At the GLLB-SC level, 4H-zinc monosulfide (P6_3mc) shows an electron effective mass m* of 0.20 mₑ. Measurements on ZnS (F-43m) find an electron mass of 0.2 m_e (infrared cyclotron resonance in pulsed fields).
According to DFT-PBEsol, Sr4Ca2SnGeSe8 (C2/m) (remark: doubtful) has an electron effective mass m* of 0.28 mₑ.